Calculated properties

the Au-Ni-Sn compound Au2Ni3Sn2 [R-3m, #166] was studied in r²SCAN+rVV10, where its volume equals 15.5 Å³/atom.
Within PET-MAD-S 1.6+D3(BJ) (machine-learned potential), AtH2Na3 [I4/mmm, #139] is found to have an elastic constant C11 of 24.94 GPa, an elastic constant C12 of 26.05 GPa, an elastic constant C13 of 5.05 GPa, an elastic constant C33 of 39.86 GPa and an elastic constant C44 of 9.61 GPa.
S4Se2Ti3 [P3m1, #156] (cell parameters taken from Ge3S4Se2) was studied in r²SCAN+rVV10, where its mean distance to the nearest neighbour equals 2.453 Å and its mean distance from the Ti site to its 6 nearest neighbours equals 2.471 Å.
AlSiCN [P3m1] was studied in PET-OMat-S (machine-learned potential), where its volume equals 10.6 Å³/atom.
Within r²SCAN, MoP2 (molybdenum phosphide) [Cmc21, #36] (+2% biaxial strain parallel to (100)) is found to have a longest distance from Mo to its first shell of neighbours of 2.568 Å and a strain normal to the (100) plane of -1.126 %.
ilmenite-type ZnSnO3 [R-3] (+3.6% uniaxial strain along [0001], other dimensions held) was studied in HISS (remark: without LO-TO splitting), where its highest zone-center phonon frequency equals 660 cm-1.
Within PBEsol, Sc2Se3 (scandium selenide) [P21/m, #11] is found to have a transverse speed of sound in a polycrystal of 2.340 km/s and an elastic Debye temperature of 269.3 K.
ordered Sc0.5Ga0.5N [R3m, #160] was studied in MACE-MPA-0 (machine-learned potential), where its formation energy equals -1.02 eV/atom.
Ag6Se6Te [R-3m, #166] was studied in r²SCAN, where its density equals 6.649 g/cm³, its mean distance to the nearest neighbour equals 2.570 Å, its lattice constant a equals 12.10 Å, its lattice constant c equals 7.376 Å and its mean distance from the Se site to its 3 nearest neighbours equals 2.639 Å.
Within evGW0@r²SCAN, AgAsCdS4 [I-4, #82] (cell parameters taken from AgZnAsS4) is found to have a calculated band gap of 2.82 eV.
Within r²SCAN, ordered LiCaBr2.5Cl0.5 [P1, #1] is found to have a mean electron effective mass of 0.37 m_e.
TiRhSi (titanium rhodium silicide) [P63/mmc, #194] was studied in HSE06, where its lowest optical phonon at the zone centre (negative if imaginary) equals 128.1 cm⁻¹.
In experiments on SnTe (rock salt, Fm-3m), the band gap is 0.18 eV. SnTe [P63mc] was studied in rVV10, where its calculated band gap equals 0.00 eV.
Au3NbSeTe3 [R3m, #160] was studied in PBEsol, where its formation energy equals -0.24 eV/atom.
Cu2Si2S3O3 [Pmm2] was studied in r²SCAN+SOC, where its density of states within about 0.4 eV of the Fermi level equals 0.246 states/eV per atom, its largest spin moment on one atom equals 0.253 μB and its largest orbital moment on one atom, in size equals 0.014 μB.
Within evGW@r²SCAN, Pb3Sc4O9 (lead scandium oxide) [R-3, #148] is found to have a calculated smallest direct gap of 3.320 eV.
Within v2-sregTM, AuBiGe [P3m1, #156] is found to have a density of states within about 0.2 eV of the Fermi level of 0.457 states/eV per atom and a mean Fermi velocity of 10.93 10⁵ m/s.
Within rMGGAC, SrLa2S2F4 [I4/mmm] is found to have a hole mass (harmonic mean over directions) of 0.702 m_e.
Within r²SCAN, FRb3Te [Pm-3m, #221] ((001) in-plane biaxial strain of +3%, no out-of-plane cell relaxation) is found to have an energy relative to the unstrained cell of 8.818 meV/atom and a mean in-plane stress, positive in tension of 1.287 GPa.
Ti4ZnInC2 [P-6m2] was studied in SCAN, where its density of states within about 0.2 eV of the Fermi level equals 0.542 states/eV per atom.
Ca2IrPtN2 [Pmmm] was studied in r²SCAN, where its formation energy equals -0.81 eV/atom.
CsOsF6 (cesium osmium fluoride) [R-3m, #166] (cell parameters taken from FrOsF6) was studied in r²SCAN, where its lowest optical phonon at the zone centre (negative if imaginary) equals -25.23 cm⁻¹.
Cu3CdZn2O6 (copper cadmium zinc oxide) [P3m1, #156] was studied in r²SCAN+D4, where its net magnetic moment equals 0.24 μB/atom.
RuNiCu4 [P4/mmm] was studied in HSE06, where its lowest optical phonon at the zone centre (negative if imaginary) equals 77.04 cm⁻¹.
LiLaS2 (lithium lanthanum sulfide) [I41/amd, #141] was studied in PBEsol, where its hole mass (harmonic mean over directions) equals 0.872 m_e, its shear modulus (Hill average) equals 23.07 GPa, its Young's modulus (Hill average) equals 59.48 GPa, its elastic constant C11 equals 118.6 GPa and its elastic constant C12 equals 51.42 GPa.
Within r²SCAN, TiGeSi [C2/m] is found to have a volume of 15.0 Å³/atom.
MgAu2Sn [P4/mmm] was studied in SevenNet-l3i5 (machine-learned potential) (remark: without LO-TO splitting), where its highest zone-center phonon frequency equals 182 cm-1.
In2Al2NSb3 [Pmm2] was studied in PBEsol, where its volume equals 25.3 Å³/atom.
Within PBEsol, the Sr-Ca-Al compound Sr2CaAl [P4/mmm, #123] is found to have a resistivity times mean free path, ρλ (mean over directions) of 23.28 10⁻¹⁶ Ω m², a resistivity times mean free path, ρλ (in the basal plane) of 22.98 10⁻¹⁶ Ω m², a resistivity times mean free path, ρλ (along c) of 23.88 10⁻¹⁶ Ω m², a Poisson's ratio (Hill average) of 0.222, a longitudinal speed of sound in a polycrystal of 3.843 km/s and a transverse speed of sound in a polycrystal of 2.297 km/s.
AlCdNaSSe3Zn [P1, #1] was studied in HSE06, where its volume equals 25.3 Å³/atom.
Within MACE-MPA-0 (machine-learned potential), ordered Cd0.6Zn0.4S0.8Se0.2 [R3m, #160] (uniaxial [11-20] strain of -1.5%) is found to have a volume of 24.3 Å³/atom.
Within LDA (VWN), SrCdAsI [R-3m] is found to have a hole mass (harmonic mean over directions) of 0.253 m_e.